DFT results

* hexagonal FeCo4Mn in P6/mmm, -1.2% [0001] uniaxial strain: DFT (r2SCAN) (remark: doubtful) V/N 11.6 Å³ per atom
* orthorhombic SnGeSiN4 in Imma: DFT-PBEsol (remark: doubtful) mean clamped-ion dielectric constant 6.716, mean κ_lat (T = 300 K) 23.01 W/mK, Tr(κL)/3 at 300 K with zero isotopic mass variance 23.94 W/mK, direction-averaged n(0) 2.591
* Cu3PTe4 in P-43m: hybrid DFT (HSE06) (remark: without LO-TO splitting) highest phonon wavenumber at q = 0 (without LO–TO splitting) 298 cm^-1
* orthorhombic PtMn3B2 in Fmm2: MACE-MPA-0 (machine-learned potential) V/N 10.0 Å³ per atom
* orthorhombic Ga2Al2N3Sb in Cmm2: DFT-PBEsol DOS within ~0.2 eV of EF 0.325 states/eV per atom
* NbWSSe3 in P3m1, at 2 GPa: r²SCAN+D3(BJ) minimum optical phonon frequency ω_min at the Γ point (imaginary modes negative) 27.73 cm^-1
* La2InAl in P4/mmm: DFT-PBEsol (remark: without LO-TO splitting) highest phonon wavenumber at q = 0 (without LO–TO splitting) 199 cm^-1
* CaRh2Zn2B in P4/mmm: PET-OMat-S (machine-learned potential) V/N 16.2 Å³ per atom
* orthorhombic CsKAuBi in Ama2: DFT-PBEsol E_form -0.39 eV per atom
* orthorhombic SrGe4Se5 in Immm: DFT-PBEsol minimum optical phonon frequency ω_min at the Γ point (imaginary modes negative) -86.03 cm^-1
* hexagonal SrMgGa4 in P6/mmm: PET-MAD-S 1.6 (machine-learned potential) compression modulus 51 GPa
* trigonal Ga4N3As in P3m1, (10-10)-plane biaxial strain: +3%: DFT (r2SCAN) λe-ph 0.276, electronic mean free path at T = 300 K 19.55 nm
* w-boron nitride, +2.4% [1-100] uniaxial strain: hybrid DFT (HSE06) calculated minimum direct energy gap 9.358 eV [measured: BN (hexagonal (layered), P63/mmc): smallest direct gap 6.42 eV (film, 300 K, photocurrent excitation spectroscopy)]
* K2CaZrS4 in P2/m: hybrid DFT (HSE06) unit cell dimension a 6.937 Å, b-axis length 3.936 Å, c 7.616 Å, density 2.821 g/cm3, mean nearest-neighbour (NN) spacing 2.757 Å, lattice angle β of the conventional cell 107.1 degrees
* orthorhombic Nb4Mo3Ni in Pmmm: WC calculated electronic band gap 0.00 eV
* cubic CrCo3 in Pm-3m: DFT-PBEsol (remark: doubtful) V/N 10.2 Å³ per atom